- Sc2O3 (R-3c), -3% uniaxial strain along [1-100]: DFT (PBEsol) unit cell dimension a 5.208 angstrom, length of lattice vector c 14.26 angstrom, mass per unit volume 4.020 g cm⁻³, mean distance to the closest neighbouring atom 2.038 angstrom, minimum first-shell distance around Sc 2.038 angstrom, maximum distance from Sc to its first-shell neighbors 2.193 angstrom [observed: unstrained Sc2O3 (cubic, Ia-3): density = 3.91 g/cm³ (single crystal)]
- AuMnSb (F-43m): PET-OMat-S (machine-learned potential) (remark: not the ground state) lowest q = 0 optical phonon frequency ν_opt (minus sign if imaginary) 115.6 1/cm
- In6GaAlN8 (P3m1), -3% uniaxial strain along [0001]: GFN1-xTB (tight binding) strain energy per atom 5.315 meV per atom, stress along the uniaxial loading direction (positive for tension) -3.478 GPa
- Hf2TiSnS8, two-dimensional crystal, +1.5% uniaxial strain in its plane, at right angles to a shortest lattice vector, other dimensions held: HSEsol (remark: doubtful: the step to a band edge, which was taken from another method's bands, may not hold here) theoretical bandgap 1.41 eV
- SrCoAl4 (Cmcm): DFT (PBE) net magnetic moment μ 0.00 Bohr magnetons per atom
- KLaTi2O6 (Amm2), +1% biaxial strain in the (001) plane: DFT (PBEsol) volume 11.9 A^3/atom
- AsGaAlP3 (P3m1): DFT (PBEsol) mass per unit volume 3.377 g cm⁻³, mean distance to the closest neighbouring atom 2.369 angstrom, unit cell dimension a 3.837 angstrom, length of lattice vector c 10.20 angstrom, average As-site bond length (4 nearest neighbors) 2.558 angstrom
- W2SeTe3 (P3m1): DFT-LDA (remark: doubtful: it includes the strain energy of another functional's geometry) E_form -0.10 eV atom⁻¹
- ordered AlSe0.75S0.25 (P3m1): PBE+D3(BJ) me* 0.69 m₀
- Re3B (Cmcm): PET-MAD-S 1.6 (machine-learned potential) volume 12.4 A^3/atom [observed: volume = 12.21 Å³/atom (diffraction)]
- Fe2Co3Ni3 (P4mm), +1% uniaxial strain along [001], other dimensions held: DFT (PBEsol) DOS near EF (about ±0.2 eV) 0.825 states/eV per atom, spin polarization around the Fermi energy -55.03 %, largest local magnetic moment (spin contribution) 2.702 Bohr magnetons
- ordered CoGe0.5Si0.5 (P2_1): PET-OMAD-S+D3(BJ) (machine-learned potential) volume 10.9 A^3/atom
- Mg2TiSiO6 (R3), -3% uniaxial strain along [1-100]: PET-MAD-S 1.6 (machine-learned potential) volume 9.3 A^3/atom
- MoP (P6_3/mmc), +1.5% biaxial strain in the (10-10) plane: DFT (PBEsol) DOS near EF (about ±0.2 eV) 0.440 states/eV per atom, strain energy per atom 8.804 meV per atom, average in-plane stress (σxx + σyy)/2 (tensile > 0) 6.768 GPa
- KNaCr2Se4 (C2/m), spins alternating (001) planes: vdW-DF-cx volume 21.9 A^3/atom
- Bi4O4Cl3Br (Amm2), -1.5% biaxial strain in the (001) plane: PBE+D3(BJ) me* 0.38 m₀
- Ca2NbSnO6 (I4/m), at 5 GPa: r2SCAN meta-GGA DOS near EF (about ±0.2 eV) 0.748 states/eV per atom
- Li2PtH4 (I4/mmm): DFT (PBEsol) Voigt–Reuss–Hill shear modulus 16.39 GPa, modulus of elasticity (Hill average) 42.72 GPa, single-crystal elastic constant C11 93.68 GPa, single-crystal elastic constant C12 9.04 GPa, single-crystal elastic constant C13 13.35 GPa
- Sc3InAlN5 (R3m): DFT (PBE) single-crystal elastic constant C13 89.74 GPa, single-crystal elastic constant C33 407.3 GPa, single-crystal elastic constant C44 103.7 GPa, νH 0.249, longitudinal acoustic velocity (polycrystalline average) 8.331 km s⁻¹, transverse sound velocity vt of the polycrystalline aggregate 4.816 km s⁻¹
- BiSb3SeTe5 (Cm), -4.5% biaxial strain in the (100) plane: HSE06 hybrid DFT theoretical bandgap 0.00 eV
- La2CdSe4 (I-42d): DFT (PBE) volume 26.9 A^3/atom
- Pt2Ge (P6_3/mmc), at 1.5 GPa: DFT (PBEsol) unit cell dimension a 4.193 angstrom, length of lattice vector c 5.959 angstrom, mass per unit volume 16.94 g cm⁻³, mean distance to the closest neighbouring atom 2.561 angstrom, minimum first-shell distance around Ge 2.421 angstrom, maximum distance from Ge to its first-shell neighbors 2.421 angstrom
- CsBa2AsBr2 (P-6m2), +1.5% biaxial strain in the (0001) plane: DFT (PBE) volume 43.1 A^3/atom
- H (Cmmm), +1.5% shear strain between [010] and [100]: r²SCAN+D3(BJ) (remark: doubtful) me* 0.78 m₀